{"compound": "Sr3Al2As4", "space_group": "C2/c", "method": "r2SCAN+rVV10", "magnetic moment per atom [Bohr magnetons per atom]": 0.00}
{"compound": "Rh3Sn7", "space_group": "Im-3m, cubic", "method": "r2SCAN meta-GGA", "computed band gap E_g [eV]": 0.00}
{"compound": "CuInSnS4", "space_group": "I-4, tetragonal", "system": "elements: metals", "method": "r2SCAN+rVV10", "minimum anti-site pair energy [eV]": 0.32}
{"compound": "indium orthoniobate", "space_group": "P2/c, monoclinic", "system": "gap: HSE06", "method": "the Bethe-Salpeter equation (on r2SCAN's bands)", "BSE binding energy of the lowest singlet exciton [eV]": 0.752, "splitting between the lowest singlet and the lowest bright exciton [meV]": 104, "splitting between the lowest singlet and the first non-dark singlet [meV]": 104, "total oscillator strength of the first bright excitonic transition [per nm³]": 0.82, "oscillator strength f of the lowest-energy bright exciton, maximized over light polarization [per nm³]": 2.5, "singlet–triplet energy gap ΔE_ST [meV]": 110.2}
{"compound": "PbMg15Nb32O96", "space_group": "C2", "method": "r2SCAN meta-GGA", "volumetric mass density [g/cm³]": 5.09, "energy relative to competing phases [meV atom⁻¹]": 10, "cohesive energy (E_coh) [eV per atom]": 6.48}
{"compound": "Ca7Ru16SiO48", "space_group": "Cm, monoclinic", "method": "r2SCAN meta-GGA", "magnetic moment per atom [Bohr magnetons per atom]": 0.00}
{"compound": "Th2Cu7Ga3", "space_group": "P2/m, monoclinic", "method": "r2SCAN meta-GGA", "volumetric mass density [g/cm³]": 9.69, "energy relative to competing phases [meV atom⁻¹]": 6, "cohesive energy (E_coh) [eV per atom]": 4.31, "density of states at the Fermi energy [per eV per atom]": 0.44}
{"compound": "(100) Zn8NiTa15N32 surface", "space_group": "C2, monoclinic", "system": "treated as non-magnetic", "method": "r2SCAN meta-GGA", "surface energy σ [J/m^2]": 1.26}
{"compound": "Ta4BeAl", "space_group": "P4/mcc, tetragonal", "method": "r2SCAN meta-GGA", "modulus of rigidity [GPa]": 121, "Young modulus [GPa]": 300}
{"compound": "fcc elemental thallium", "system": "treated as non-magnetic", "method": "r2SCAN meta-GGA", "formation enthalpy [eV per atom]": 0.02}
{"compound": "Pb2WO5", "space_group": "C2/m, monoclinic", "method": "r2SCAN meta-GGA", "r2SCAN electronic dielectric constant": 4.20}
{"compound": "delta-Sb2Te", "method": "r2SCAN+rVV10", "cell volume per atom [Å³ per atom]": 31.9}
{"compound": "(10-2) SnC6P2H18Cl4 surface", "space_group": "P2_1/c, monoclinic", "method": "r2SCAN+rVV10", "surface energy σ [J/m^2]": 0.13}
{"compound": "Zn2Te3O8", "space_group": "C2/c, monoclinic", "method": "HSE06+D3", "magnetic moment per atom [Bohr magnetons per atom]": 0.00}
{"compound": "(0001) Li2HfN2 surface", "space_group": "P-3m1, trigonal", "method": "PET-MAD, on structures that it relaxed and DFT didn't", "remark": "on (0001)", "E_a(H2O(g) dissociative adsorption, MLIP//MLIP) [eV]": 0.00}
{"compound": "Hg2CdTe3", "space_group": "Imm2", "method": "r2SCAN+rVV10", "formation enthalpy [eV per atom]": -0.28}
{"compound": "Gd3Pd6Al2", "space_group": "Im-3m, cubic", "method": "r2SCAN meta-GGA", "formation enthalpy [eV per atom]": -0.88}
{"compound": "LaCu4Al6", "space_group": "P-6m2, hexagonal", "method": "r2SCAN meta-GGA", "magnetic moment per atom [Bohr magnetons per atom]": 0.00}
{"compound": "(001) ZrTaN2 surface", "space_group": "P4/mmm, tetragonal", "method": "r2SCAN meta-GGA", "surface energy σ [J/m^2]": 1.51}
{"compound": "K2Cu2ThS4", "space_group": "C2/m, monoclinic", "method": "r2SCAN meta-GGA", "cell volume per atom [Å³ per atom]": 23.2}
{"compound": "MgTi5Ga3", "space_group": "P6_3/mcm, hexagonal", "method": "r2SCAN meta-GGA", "formation enthalpy [eV per atom]": -0.41}
{"compound": "Zr6O2N", "space_group": "P-31m, trigonal", "method": "r2SCAN meta-GGA", "bulk elastic modulus [GPa]": 172}
{"compound": "(111) Ti3NbO surface", "space_group": "Pm-3m, cubic", "method": "r2SCAN meta-GGA", "surface energy σ [J/m^2]": 2.32}
{"compound": "w-aluminium nitride", "method": "DFT (PBEsol)", "cell volume per atom [Å³ per atom]": 10.5, "observed": "volume = 10.43 Å³/atom (diffraction)"}